We ran DFT-LDA on Hf2FeIr (Fm-3m) and found that its E_f is -0.65 eV/atom. We ran r2SCAN meta-GGA on NaLiCa2Cl6 (R3) ((1,1) superlattice) and found that its mean atomic volume is 24.7 Å³/atom. When NiPdB (P4/nbm) ((2,2) superlattice) is calculated with SOGGA11, the electronic density of states near the Fermi level (within about 0.4 eV) is 0.619 states/eV per atom. When SnSeS (Pc) ((2,2) superlattice) is calculated with GW (G₀W₀@HSE06) (remark: doubtful: the k-mesh, or the interpolation on it, may be too coarse), the calculated energy band gap is 3.20 eV. Measurements on SnSeS (alloy, P-3m1) find a band gap of 1.59 eV (nanostructure, diffuse reflectance). When LaAu4Ag (F-43m) is calculated with r2SCAN meta-GGA, the E_f is -0.50 eV/atom. We ran AFQMC on davemaoite (CaSiO3) (Pm-3m) and found that its mean atomic volume is 9.1 Å³/atom. In the lab, CaSiO3 (P-1) shows a volume of 13.36 Å³/atom (diffraction). We ran DFT-LDA on PdPtTe2 (P-3m1) (1 + 1 superlattice) and found that its calculated energy band gap is 0.00 eV. We ran PBEsol+DMFT on SrCaVO3 (P2/m) (1 + 1 superlattice) (remark: not the ground state) and found that its max. long-lived d moment (PM state) is 2.929 μ_B and its max. d-shell μ_inst is 3.005 μ_B. We ran HSE06+D3(BJ) on TaNbS4 (P-3m1) (1 + 1 superlattice) and found that its E_f is -1.24 eV/atom. We ran r2SCAN meta-GGA on Ca4Mg3Cd (Im-3m) and found that its volumetric mass density is 2.367 g cm⁻³, its mean nearest-neighbor separation is 3.402 angstrom, its length of lattice vector a is 7.856 angstrom and its average distance d_avg from Ca to the 8 nearest atoms is 3.402 angstrom. When SrNiPtGe (P2/m) ((1,1) superlattice) is calculated with PBEsol+DMFT, the max. long-lived d moment (PM state) is 0.074 μ_B, the max. d-shell μ_inst is 0.946 μ_B and the mass enhancement m*/m is 1.165. When SnS2 (Fd-3m) is calculated with r2SCAN meta-GGA, the length of lattice vector a is 10.43 angstrom, the volumetric mass density is 4.279 g cm⁻³, the mean nearest-neighbor separation is 2.577 angstrom and the average distance d_avg from Sn to the 6 nearest atoms is 2.577 angstrom. In experiments on SnS2 (hexagonal, P-3m1), the density is 4.5 g/cm³. We ran DFT (PBEsol) on Ti8VMo (P4/m) (1 + 1 superlattice) and found that its electronic density of states near the Fermi level (within about 0.4 eV) is 1.712 states/eV per atom. We ran HSE06 hybrid DFT on zinc-blende ScN (F-43m) and found that its calculated energy band gap is 3.64 eV. When ScN (Fm-3m) is measured, the band gap is 0.9 eV. We ran DFT (PBEsol) on Co10CuPd (P-6m2) ((2,2) superlattice) and found that its electronic density of states near the Fermi level (within about 0.4 eV) is 0.975 states/eV per atom, its spin polarisation in the vicinity of the Fermi level is -48.23 % and its largest local magnetic moment (spin contribution) is 1.680 μ_B. We ran r2SCAN meta-GGA on a two-dimensional crystal of Mn2Ga2Se5 (parallel-stacked bilayer, Se on top of Ga) (remark: doubtful) and found that its spin polarisation in the vicinity of the Fermi level is 72.11 %. We ran HSE06 hybrid DFT on HfTiWAl2Ga (P2/m) ((2,2) superlattice) and found that its calculated energy band gap is 0.00 eV. We ran r²SCAN+D3(BJ) on PNBrCl (Cm) ((1,1) superlattice) (remark: doubtful) and found that its electron effective mass is 2.58 m0. We ran r2SCAN meta-GGA on Ti2Cu3Ag3 (Pmm2) ((1,1) superlattice) and found that its calculated energy band gap is 0.00 eV. We ran SevenNet-l3i5 (machine-learned potential) on Mg4La6GaSn (Cmmm) ((2,2) superlattice) and found that its mean atomic volume is 30.5 Å³/atom. We ran DFT (PBEsol) on Sc4Ir2CoNi (R-3m) ((1,1) superlattice) and found that its θD^el is 318.4 K. When PdCuTe2Se2 (P2) ((4,4) superlattice) is calculated with DFT (PBEsol), the calculated energy band gap is 0.00 eV. When InSnCu2 (P-3m1) ((2,2) superlattice) is calculated with optPBE-vdW, the electronic density of states near the Fermi level (within about 0.4 eV) is 0.353 states/eV per atom. When Ga4TeSeS2 (P3m1) ((3,3) superlattice) is calculated with r²SCAN+D3(BJ) (remark: doubtful), the electron effective mass is 0.24 m0.